DFT results

KNbO3 (Pm-3m) by rSCAN => volume 13.0 Å³ per atom [experiment: KNbO3 (P4mm): volume = 12.98 Å³/atom (diffraction)]
MgZn2O3 (#36), -3% uniaxial strain along [010] by PBE0@PBE => calculated band gap 4.04 eV [experiment: MgZn2O3 (alloy, P63mc): band gap = 3.99 eV (film, optical transmission)]
Mn4NiZn5 (#65), +1% biaxial strain in the (001) plane by GGA-PBEsol => longest distance from Mn to its first shell of neighbours 3.047 Å, strain normal to the (001) plane -1.681 %
Mo4Se5Te3 (P3m1) by PBE+D3(BJ) => density 7.576 g/cm³, mean distance to the nearest neighbour 2.576 Å, lattice constant a 3.354 Å, lattice constant c 26.14 Å, mean distance from the Mo site to its 6 nearest neighbours 2.597 Å
AlGa2P3 (#156) by r²SCAN => bulk modulus 89 GPa
Fe5Co6Pt2Cu (#99) by r²SCAN => density of states within about 0.4 eV of the Fermi level 0.479 states/eV per atom, spin polarisation near the Fermi level -47.37 %, largest spin moment on one atom 3.004 μB
In3Ga3NAs5 (#6), -1.6% uniaxial strain along [001] by PBE+D3(BJ) => calculated band gap 0.00 eV
Lu2GaYO6 (#187) by LDA => energy of formation -3.42 eV per atom
InAlO3 (Cm) by mBJ => calculated smallest direct gap 3.317 eV
MgO (Fm-3m) by GW (G0W0 from PBEsol) => calculated smallest direct gap 7.242 eV [experiment: band gap = 7.7 eV (approximate)]
Al3Ag (Pm-3m) by MACE-MPA-0 (machine-learned potential) => volume 16.7 Å³ per atom
In2Si2O7 (Fd-3m), at 6 GPa by r²SCAN => hole mass (harmonic mean over directions) 1.599 m_e
Fe6CoNi5 (P4/mmm), +3% biaxial strain in the (001) plane, other dimensions held by GGA-PBEsol => mean distance to the nearest neighbour 2.512 Å, shortest distance from Fe to its first shell of neighbours 2.502 Å, longest distance from Fe to its first shell of neighbours 2.552 Å
InGa2Al2As5 (#8), -2% uniaxial strain along [010] by GGA-PBE => hole mass (harmonic mean over directions) 0.102 m_e, energy relative to the unstrained cell 3.125 meV/atom, uniaxial stress, positive in tension -1.999 GPa
Hf3VO8 (#115) by GGA-PBE => density 9.031 g/cm³, mean distance to the nearest neighbour 2.028 Å, lattice constant a 3.546 Å, lattice constant c 10.44 Å, mean distance from the V site to its 4 nearest neighbours 1.984 Å
Cd3ZnSe4 (#6) by LDA => volume 26.0 Å³ per atom
TiVSi4 (#22) by PET-MAD-S 1.6 (machine-learned potential) => bulk modulus 152 GPa
Li2PbNb2O7 (#139) by WC (remark: doubtful: it includes the strain energy of another functional's geometry) => energy of formation -2.38 eV per atom
Ta5W2C7 (#166), at 10 GPa by GGA-PBE => volume 10.7 Å³ per atom
zinc-blende CdO, +1.5% biaxial strain in the (001) plane by GGA-PBEsol => volume 16.4 Å³ per atom [experiment: unstrained CdO (Fm-3m): volume = 12.94 Å³/atom (diffraction)]
GaAlInB5N8 (#6), -0.75% biaxial strain in the (001) plane by HSE06@PBE => calculated smallest direct gap 3.950 eV
Cd8Se3Te5 (Pm), -3.6% uniaxial strain along [010] by r²SCAN => calculated band gap 0.57 eV
WMoS2Te2 (#187) by r2SCAN+rVV10 (remark: without LO-TO splitting) => top optical phonon 413 cm⁻¹
MoReS4 (#187) by rev-vdW-DF2 => energy of formation -0.71 eV per atom
Ag2TaNbO6 (R3) by MACE-MPA-0 (machine-learned potential) => bulk modulus 124 GPa
In4Al3P3As4 (#160), +1% biaxial strain in the (0001) plane, other dimensions held by GGA-PBEsol => hole mass (harmonic mean over directions) 0.131 m_e, energy relative to the unstrained cell 2.395 meV/atom, mean in-plane stress, positive in tension 1.550 GPa
BaSrRu2O6 (#38) by SevenNet-l3i5 (machine-learned potential) => bulk modulus 138 GPa
cubic HfO2 (#225) by HSE => calculated band gap 5.42 eV [experiment: HfO2 (phase not stated): band gap = 5.6 eV]
ZrTa4C5 (#166), -3% biaxial strain in the (0001) plane by GGA-PBEsol => density of states within about 0.2 eV of the Fermi level 0.277 states/eV per atom
SnGe (#186), +0.8% uniaxial strain along [11-20] by GGA-PBE (remark: without LO-TO splitting) => top optical phonon 221 cm⁻¹
AuAlO2 (#156) by LAK (remark: doubtful: it includes the strain energy of another functional's geometry) => energy of formation -1.58 eV per atom
anatase-type SnO2 by WC (remark: doubtful: it includes the strain energy of another functional's geometry) => energy relative to the Fddd structure -396.1 meV/atom